Benchmark for Tl4CdV5O15Cl (P4)

Volume: calculated: DFT (r2SCAN) 17.59 Å³/atom | measured: 17.40 Å³/atom (diffraction)